{"compound": "MoWS2Se2", "space_group": "P-6m2, no. 187", "system": "+1% equibiaxial strain in (0001)", "method": "PET-OMAD-S+D3(BJ) (machine-learned potential)", "remark": "without LO-TO splitting", "highest zone-center phonon [cm-1]": 445}
{"compound": "NbBGe2", "space_group": "R3m", "method": "DFT (LDA)", "density of states within about 0.2 eV of the Fermi level [states/eV per atom]": 0.339, "mean Fermi velocity [10⁵ m/s]": 6.428}
{"compound": "ordered Hf0.5Ti0.5C", "space_group": "Cm, no. 8", "method": "DFT (r2SCAN)", "formation energy [eV/atom]": -1.1}
{"compound": "LiMg2Pt", "space_group": "Fm-3m", "method": "DFT (PBE)", "elastic constant C44 [GPa]": 54.80, "Poisson's ratio (Hill average)": 0.291, "longitudinal speed of sound in a polycrystal [km/s]": 4.332, "transverse speed of sound in a polycrystal [km/s]": 2.351, "elastic Debye temperature [K]": 306.4}
{"compound": "PtZrGe", "space_group": "F-43m, no. 216", "observed": "PtZrGe (Pnma): volume 16.91 Å³/atom (295 K, diffraction)", "method": "DFT (r2SCAN)", "volume [Å³/atom]": 20}
{"compound": "ordered MoS1.5Se0.5", "space_group": "P3m1, no. 156", "system": "+1.2% [1-100] uniaxial strain", "method": "PET-MAD-S 1.6+D3(BJ) (machine-learned potential)", "energy relative to the unstrained cell [meV/atom]": 1.610, "uniaxial stress, positive in tension [GPa]": 2.312}
{"compound": "Mo3WSe2Te6", "space_group": "P3m1, no. 156", "system": "+1.5% axial strain along [0001] at fixed cross-section", "method": "HSE06@PBE", "calculated smallest direct gap [eV]": 1.363}
{"compound": "Sc4MgP4O", "space_group": "P-43m, no. 215", "method": "DFT (PBEsol)", "volume [Å³/atom]": 19}